Computed values

compound; symmetry; case; lab value; functional; remark; result
AlB2-type NbB2; P6/mmm; -; -; r2SCAN meta-GGA; -; "elastic constant C13 190.7 GPa; elastic constant C33 448.8 GPa; elastic constant C44 224.6 GPa; Poisson's ratio (Hill average) 0.213; longitudinal speed of sound in a polycrystal 9.178 km/s; transverse speed of sound in a polycrystal 5.544 km/s"
ordered Ge0.3125Si0.6875; Pm; +0.5% biaxial strain in the (001) plane; -; DFT (PBE); -; electron effective mass 0.27 electron masses
CdTiAs2; R3m; -; -; DFT (PBEsol); -; electron effective mass 1.29 electron masses
BiInBa; P6_3/mmc; -; -; MACE-MPA-0 (machine-learned potential); -; bulk modulus 25 GPa
ordered Hf0.5Zr0.5O2; R-3m; -; -; r2SCAN meta-GGA; doubtful: it includes the strain energy of another functional's geometry; formation energy -3.79 eV per atom
W; Im-3m; -; volume 15.85 Å³/atom (diffraction); SevenNet-l3i5 (machine-learned potential); -; volume 16.2 Å³ per atom
ordered Hg0.5Zn0.5Te; P-4m2; +3% biaxial strain in the (110) plane; -; DFT (PBE); -; "energy relative to the unstrained cell 7.541 meV/atom; mean in-plane stress, positive in tension 1.244 GPa"
NbVS4; Cmmm; at 2 GPa; -; DFT (PBEsol); -; "longest distance from Nb to its first shell of neighbours 2.460 Å; change in volume -1.695 %"
Heusler SnNi2Mg; -; -; -; DFT (PBEsol); doubtful: it includes the strain energy of another functional's geometry; formation energy -0.28 eV per atom
Hf2AlLiO6; Pmm2; -; -; DFT (PBE); -; electron effective mass 0.50 electron masses
Al3YN4; Cmmm; -; -; DFT-LDA; -; computed band gap 1.62 eV
AlGaInAs3; Pmn2_1; -; -; DFT (PBEsol); -; volume 24.6 Å³ per atom
ordered In0.25Ga0.75N; P3m1; -; -; RPBE; -; hole mass (harmonic mean over directions) 0.386 m_e
wurtzite GaP; -; +1.5% biaxial strain in the (0001) plane, other dimensions held; -; PBE+D3; -; "energy relative to the unstrained cell 5.866 meV/atom; mean in-plane stress, positive in tension 2.896 GPa"
PbCdAs2; P-4m2; at 4 GPa; -; PET-MAD-S 1.6 (machine-learned potential); -; volume 27.9 Å³ per atom
Hg6SSe2Te3; P3m1; on the lattice of Cd6SSe2Te3; -; PBE0; doubtful: the k-mesh, or the interpolation on it, may be too coarse; computed smallest direct gap 0.548 eV